DFT results

formula, space group, case, functional, remark, result, measured
Ag2HfCl6, "R-3, No. 148", -, HSE06+D3(BJ), -, volume 23.6 Å³ per atom, -
SnSi5C6, "P-4m2, No. 115", -, RPA@r²SCAN, -, formation energy -0.12 eV per atom, -
C8H5FN2O6, "P-1, No. 2", -, rVV10, without LO-TO splitting, highest zone-center phonon 3145 cm⁻¹, -
CdI2-type YbI2, -, -, r²SCAN+rVV10, -, volume 39.1 Å³ per atom, -
Mg4BC, "P-3m1, No. 164", "ordered, space group P-3m1, 100% unlike pairs", PET-OMat-S (machine-learned potential), -, bulk modulus 70 GPa, -
MoNi5Al4, "P4/mmm, No. 123", biaxially strained by +1% in the (001) plane, PET-OMat-S (machine-learned potential), -, volume 12.3 Å³ per atom, -
Fe2Co, P-3m1, -2.4% biaxial strain in the (0001) plane, TM, -, magnetic moment 2.28 μB per atom, -
Pd3Pt3Si8, "P2/m, No. 10", with the lattice vectors of Pd3Pt3Ge8, PBEsol, -, density of states within about 0.4 eV of the Fermi level 0.368 states/eV per atom, -
Sc5AgS8, "F-43m, No. 216", "+1% (111) biaxial strain, out-of-plane dimension fixed", HSE06, -, "computed smallest direct gap 2.475 eV; energy relative to the unstrained cell 2.052 meV/atom; mean in-plane stress, positive in tension 1.620 GPa", -
MnFe5CoGe, "Pm, No. 6", -, PBEsol, -, formation energy -0.04 eV per atom, -
YGeTaO6, "P312, No. 149", "-3% (0001) biaxial strain, out-of-plane dimension fixed", mBJ, -, electron effective mass 1.20 electron masses, -
Pt3CuSi6, "R-3m, No. 166", -, r2SCAN, -, density 8.615 g/cm³; mean distance to the nearest neighbour 2.463 Å; lattice constant a 3.940 Å; lattice constant c 35.15 Å; mean distance from the Cu site to its 8 nearest neighbours 2.590 Å, -
C13H10N4O5, C2, -, r²SCAN+D3(BJ), "doubtful: the k-points may have missed a band edge, or a crossing of bands", electron effective mass 3.88 electron masses, -
TiIr2Al5, "I4/mmm, No. 139", -, MACE-MPA-0 (machine-learned potential), -, shear modulus (Hill average) 84.83 GPa; Young's modulus (Hill average) 212.1 GPa; elastic constant C11 258.2 GPa; elastic constant C12 89.36 GPa; elastic constant C13 90.08 GPa; elastic constant C33 221.1 GPa, -
Chevrel-phase Mo3Te4, -, -1% uniaxial strain parallel to [0001], HISS, -, volume 25.6 Å³ per atom, "unstrained Mo3Te4 (R-3): volume 24.94 Å³/atom (293 K, diffraction)"
Fr2AsOF5, "I4mm, No. 107", -2.4% uniaxial strain parallel to [110], HSE06, -, electron effective mass 0.56 electron masses, -